Calculated properties

| crystal | space group | case | theory | volume [Å³/atom] | experiment |
|---|---|---|---|---|---|
| GeSiC | Imm2 | +1.5% uniaxial strain along [100] | HSE12 | 14 | - |
| Ag$_{5}$Sn | R32 | +3.6% biaxial strain in the (10-10) plane | PET-OMAD-S (machine-learned potential) | 18 | - |
| Ba$_{2}$LiAuAs$_{2}$ | P-6m2 | - | r2SCAN+SOC | 27 | - |
| In2Ga2STeSe2 | Pm | - | rVV10 | 29 | - |
| Ag$_{2}$VPO$_{6}$ | C2/m | at 2 GPa | MACE-MPA-0 (machine-learned potential) | 13 | Ag2VPO6 (C2/m) at ambient pressure: volume = 12.33 Å³/atom (diffraction) |
| RbAuTeSe$_{2}$ | C2/c | - | PET-OMat-S (machine-learned potential) | 34 | - |
| WMoNiAl | F-43m | - | hybrid DFT (HSE06) | 14 | - |
| YNiRh | P-6m2 | - | hybrid DFT (HSE06) | 18 | - |